First-principles data

compound	symmetry	case	theory	remark	mean atomic volume [Å³/atom]	expt.
niobium molybdenum nitride Nb4MoN5	No. 166	-	DFT (PBEsol)	-	10	-
HfNb2MoN4	P2/m	-	DFT (PBEsol)	-	11	-
Ba3ZrTi2O9	P4mm	+1% uniaxial strain along [001]	rigid-ion Morse (force field)	doubtful	14	-
Nb2Ti2CN3	Cmmm	-1.5% uniaxial strain along [001]	DFT (PBE)	-	10	-
molybdenum carbide MoC	No. 216	-	rev-vdW-DF2	-	13	-
AgInSeTe	No. 24	-	PET-OMAD-S (machine-learned potential)	-	30	-
mercury zinc telluride HgZnTe2	No. 31	-	rev-vdW-DF2	-	36	-
yttrium aluminum nitride YAl4N5	No. 139	-	r2SCAN meta-GGA	-	10	-
magnesium cadmium tin oxide MgCdSn2O6	No. 146	(0001) plane strained biaxially by +1%	DFT (PBEsol)	-	12	-
rutile GeO2	P42/mnm	+1% uniaxial strain along [001]	PET-OMat-S+D3(BJ) (machine-learned potential)	-	10	unstrained GeO2 (P42/mnm): volume 9.20 Å³/atom (diffraction)
Mn2SeTe	No. 187	(0001) plane strained biaxially by -1.2%	PET-OMat-S (machine-learned potential)	-	21	-
RuNiSi4	R-3m	-	DFT (PBEsol)	-	14	-
BiAlO3	R-3c	-	vdW-DF-cx	-	11	-
magnesium tin arsenide MgSnAs2	No. 160	-3% uniaxial strain parallel to [0001]	DFT (PBE)	-	28	-
In2Al2PBi3	Pmm2	-2.4% biaxial strain in the (010) plane	DFT (PBEsol)	-	30	-
SnGe3O8	No. 3	-1% uniaxial strain parallel to [001]	rigid-ion Morse (force field)	-	10	-
Th2PO2I	P4mm	-	r2SCAN meta-GGA	-	22	-
indium gallium nitride InGaN2	No. 115	-1% uniaxial strain parallel to [100]	PBE+D3(BJ)	-	14	-
Hf-Zr compound HfZr	No. 187	-	DFT (PBE)	-	23	-
hafnium titanium silicide HfTi2Si2	No. 139	(110) plane strained biaxially by +1.2%	PET-OMat-S (machine-learned potential)	-	17	-
tantalum oxide Ta2O5	No. 25	-	DFT (PBE)	-	13	Ta2O5 (Pmmm): volume 12.73 Å³/atom (diffraction)
CuAu-type CuInTe2	-	-	revPBE	-	32	CuInTe2 (I-42d): volume 29.33 Å³/atom (diffraction)
BaCaYNbO6	F-43m	-	MACE-MPA-0 (machine-learned potential)	-	15	-
AuVC2O6	No. 148	-	DFT (PBE)	-	11	-
Zn3STe2	C222	-	DFT (PBE)	-	27	-
indium aluminum antimonide In2AlSb3	No. 44	-	DFT (PBE)	-	34	-
Mg3SeTe2	Imm2	+1.5% uniaxial strain along [100]	DFT-LDA	-	31	-
MgGeSb2	No. 33	(001) plane strained biaxially by -1%	DFT (PBEsol)	-	31	-
cadmium mercury sulfide Cd2HgS3	No. 44	(001) plane strained biaxially by -1.5%	DFT (PBEsol)	-	25	-
TeMoO6	No. 123	-	DFT (PBEsol)	-	14	-
zirconium titanium nitride Zr2Ti3N5	No. 166	(0001) plane strained biaxially by -1%	DFT (PBE)	-	10	-
Pt	Fm-3m	-	revPBE	-	16	volume 15.09 Å³/atom (diffraction)